{"compound": "Na2SrSe2", "space_group": "P-3m1, #164", "system": "-1% (11-20) biaxial strain", "method": "HSE06 hybrid DFT", "lattice strain Δd/d_0 of the (11-20) planes [%]": 0.701}
{"compound": "PbGe3O8", "space_group": "C2/m, #12", "system": "+1.6% strain applied along the [010] axis", "method": "HSE06@PBE", "calculated minimum direct band gap [eV]": 1.918}
{"compound": "TiRuSi", "space_group": "Pnma, #62", "system": "+2% strain applied along the [010] axis", "method": "PET-MAD-S 1.6 (machine-learned potential)", "V/N [Å³/atom]": 14.5, "experiment": "unstrained TiRuSi (Ima2): volume 14.16 Å³/atom (diffraction)"}
{"compound": "HfTa2SiC4", "space_group": "R3m, #160", "method": "DFT (PBEsol)", "formation energy from the elements [eV atom⁻¹]": -0.40}
{"compound": "ordered SnS0.2Te0.8", "space_group": "Imm2, #44", "system": "4 GPa", "method": "PET-MAD-S 1.6 (machine-learned potential)", "V/N [Å³/atom]": 28.8}
{"compound": "LuBrClI", "space_group": "P-1, #2", "system": "lattice fixed to that of LaBrClI", "method": "DFT (PBEsol)", "mean NN distance [angstrom]": 2.914, "average nearest-neighbor distance at the 9-coordinate Lu site [angstrom]": 3.066}
{"compound": "Ga2BiO5", "space_group": "C2/c, #15", "method": "DFT (PBEsol)", "formation energy from the elements [eV atom⁻¹]": -1.52}
{"compound": "Mn3Si", "space_group": "Fm-3m", "system": "+1% biaxial strain in the (001) plane, other dimensions held", "method": "DFT (PBEsol)", "remark": "doubtful", "electronic density of states near the Fermi level (within about 0.2 eV) [states/eV per atom]": 0.933, "mean Fermi velocity ⟨v_F⟩ [10⁵ m/s]": 1.794, "electron spin polarization in an energy window around E_F [%]": 78.89, "largest local magnetic moment (spin contribution) [μ_B]": 2.352, "E_strain [meV/atom]": 2.866, "avg. in-plane stress (+ = tension) [GPa]": 4.716, "experiment": "unstrained Mn3Si (Fm-3m): ordered moment 0.19 μB (single crystal, for Mn, single-crystal neutron diffraction)"}